| Crystal | Symmetry | System | experimental value | Theory | Remark | Result |
|---|---|---|---|---|---|---|
| Al₆CuRu₂ | C2/c | - | - | r²SCAN | - | volume per atom 16.4 Å³ per atom |
| C₄H₅N₂O₃P | P2₁/c | at 3 GPa | - | AK13 | doubtful | hole effective mass (harmonic mean over directions) 4.434 m₀ |
| ordered AsSe₁.₅S₀.₅ | Cm | on the lattice of Sb2Se3S | - | HSE06+D3 | - | mean NN distance 2.318 Å |
| BaBi2PdO5 | P4/mbm | - | - | r²SCAN | doubtful | conduction-band effective mass 1.45 m₀ |
| Bi2RuAlO6 | R-3 | - | - | HSE | - | total magnetic moment per atom 0.10 Bohr magnetons per atom |
| PdRhAs | P-62m | +2% uniaxial strain along [0001] | - | PET-OMAD-S (machine-learned potential) | - | volume per atom 14.7 Å³ per atom |
| Ga₃N₂P | R32 | on the lattice of Ga3N2As | - | r2SCAN+rVV10 | - | conduction-band effective mass 0.26 m₀ |
| Al₄RhCo₂ | R-3m | - | - | HSE | - | calculated Eg 0.00 eV |
| ZnCu₂SiS₃Te | Cc | - | - | vdW-DF2 | doubtful: it includes the strain energy of another functional's geometry | E − E(Cm order, 50% unlike pairs) 21.70 meV per atom |
| chalcopyrite silver gallium telluride | - | +0.5% uniaxial strain along [110] | - | CHGNet 0.3.0 (machine-learned potential) | doubtful: it relaxed to a cell whose proportions differ from the given one's by over 8% | strain energy Es -0.002 meV per atom; uniaxial stress (+ tensile, − compressive) -0.002 GPa |
| C7H9NO2S | P1 | - | a = 5.156, b = 8.325, c = 9.858 Å (single crystal, 295 K, single-crystal X-ray diffraction, on the paper's own axes) | HSE06+D3 | - | length of lattice vector a 5.116 Å; b-axis length 8.152 Å; cell length c 9.714 Å; density 1.473 g/cm^3; mean NN distance 1.157 Å; minimum first-shell coordination distance d_min of N 1.016 Å |
| Na2LiSbSe4 | I-4 | on the lattice of Na2LiPSe4 | - | HSE | - | conduction-band effective mass 0.59 m₀ |
| Cu₃Ni₂Co₂ | Imm2 | -1.5% uniaxial strain along [001], other dimensions held | - | r²SCAN | - | average DOS within approximately ±0.2 eV of the Fermi level 0.728 states/eV per atom; spin polarization near EF -60.35 %; largest atomic spin magnetic moment 1.991 μB; strain energy Es 2.810 meV per atom; uniaxial stress (+ tensile, − compressive) -5.662 GPa |
| SnPSe | Immm | - | - | PET-OMat-S (machine-learned potential) | - | lowest zone-center optical phonon frequency (negative if imaginary) -54.77 cm⁻¹ |
| ZnSnO2 | Imma | - | - | HSEsol | - | calculated Eg (direct) 2.612 eV |
| bromine | C2/m | at 6 GPa | Br (Cmce) at ambient pressure: volume 32.99 Å³/atom (170 K, diffraction) | r2SCAN+rVV10 | - | volume per atom 25.4 Å³ per atom |